First-principles data

formula; symmetry; system; functional; remark; result; measured
NiCoF4; Cmmm; biaxially strained by +1.2% in the (001) plane; MACE-MPA-0 (machine-learned potential); -; "strain energy per atom 1.488 meV/atom; average in-plane stress (tensile positive) 1.649 GPa"; -
Al2In4As5Sb; Cm; -; PET-OMAD-S (machine-learned potential); -; "isotropic shear modulus μ (Hill approximation) 26.31 GPa; Hill-averaged Young's modulus 68.05 GPa; VRH Poisson's ratio 0.293; HV (empirical estimate) 3.973 GPa; speed of sound (longitudinal, polycrystalline) 4.194 km/s; S-wave velocity of the polycrystalline material 2.268 km/s"; -
BiP3Se2Te4; Imm2; -; TPSS; -; calculated electronic band gap 0.00 eV; -
berthierite (FeSb2S4); Pnma; -2.4% biaxial strain in the (001) plane; PET-OMAD-S (machine-learned potential); -; volume 18.5 Å^3/atom; unstrained FeSb2S4 (Pnma): volume 21.65 Å³/atom (diffraction)
ZrGeSi4N8; R3m; biaxially strained by +2% in the (11-20) plane; GFN1-xTB (tight binding); -; "strain energy per atom 10.60 meV/atom; average in-plane stress (tensile positive) 8.494 GPa"; -
GaIn2P3; I-4m2; biaxially strained by -1% in the (110) plane; TASK; -; calculated lowest direct band-gap energy E_dir 1.981 eV; -
Zn4P2S; P4/mmm; -; MACE-MPA-0 (machine-learned potential); -; volume 18.2 Å^3/atom; -
CuCo; P3m1; biaxially strained by +1.5% in the (0001) plane; MACE-MPA-0 (machine-learned potential); -; volume 11.7 Å^3/atom; -
CsCl-type RuTi; -; biaxially strained by +0.8% in the (110) plane; DFT (PBEsol); -; "D(E) averaged from about 0.2 eV below to about 0.2 eV above EF 0.268 states/eV per atom; ⟨vF⟩ 6.559 10⁵ m/s; strain energy per atom 2.133 meV/atom; average in-plane stress (tensile positive) 2.955 GPa"; -
B2 CuPd; Pm-3m; -; DFT (PBE); -; ⟨vF⟩ 3.796 10⁵ m/s; -
RbCuScN2; P-4m2; +2% uniaxial strain along [100]; DFT (PBE); -; "D(E) averaged from about 0.2 eV below to about 0.2 eV above EF 0.521 states/eV per atom; near-EF spin polarization 16.17 %; highest spin magnetic moment among all atomic sites 0.196 μB; strain energy per atom 0.624 meV/atom; longitudinal stress in uniaxial tension (+) or compression (−) 0.814 GPa"; -
ScInAlN3; Cm; -3.6% biaxial strain in the (001) plane; DFT (PBEsol); -; calculated electronic band gap 1.66 eV; -
cubic vanadium(IV) carbide; -; -; DFT (PBEsol); -; "D(E) averaged from about 0.2 eV below to about 0.2 eV above EF 0.542 states/eV per atom; ⟨vF⟩ 4.827 10⁵ m/s"; -
TiSn2S4Se2; P-3m1; -; AM05; doubtful: it includes the strain energy of another functional's geometry; formation enthalpy -0.64 eV atom⁻¹; -
Ni2SrGe2O7; Cmcm; -; PBE+U; -; magnetization M 0.00 Bohr magnetons per atom; -
SnAl2CaO6; R32; at 5 GPa; CHGNet 0.3.0+D3(BJ) (machine-learned potential); -; volume 9.8 Å^3/atom; -